Computed values

Formula	Space group	System	Functional	Remark	Result	experiment
Pb5C2Ge2Sn	R3m	-	PBEsol	-	density of states within about 0.2 eV of the Fermi level 0.459 states/eV per atom	-
NiAs-type CrSb	P63/mmc	under 10 GPa	LDA	-	density of states within about 0.2 eV of the Fermi level 0.738 states/eV per atom; spin polarisation near the Fermi level 23.30 %; largest spin moment on one atom 2.061 μB	CrSb (P63/mmc) at ambient pressure: ordered moment = 2.5 μB (for Cr, 5 K, neutron powder diffraction)
zinc-blende CuO	-	under 1 GPa	LDA	-	density of states within about 0.2 eV of the Fermi level 1.082 states/eV per atom; mean Fermi velocity 2.970 10⁵ m/s; enthalpy relative to the P63/mmc structure -148.6 meV/atom	-
NbZr2TiSi4	Pm	-	PBE	-	density of states within about 0.2 eV of the Fermi level 0.452 states/eV per atom	-
rutile VO2	-	-	PBEsol	-	density of states within about 0.2 eV of the Fermi level 0.502 states/eV per atom; spin polarisation near the Fermi level 86.28 %; largest spin moment on one atom 1.000 μB	-
Ni3Au	Imm2	-	PBEsol	-	density of states within about 0.2 eV of the Fermi level 1.646 states/eV per atom; mean Fermi velocity 1.794 10⁵ m/s; spin polarisation near the Fermi level -75.75 %; largest spin moment on one atom 0.559 μB	-
ZrNb2N3	Immm	+2% biaxial strain in (001), no Poisson relaxation	r2SCAN	-	density of states within about 0.2 eV of the Fermi level 0.339 states/eV per atom; energy relative to the unstrained cell 18.24 meV/atom; mean in-plane stress, positive in tension 12.74 GPa	-
BaAl2SnO6	P4/mmm	-	RPBE	doubtful	density of states within about 0.2 eV of the Fermi level 0.145 states/eV per atom	-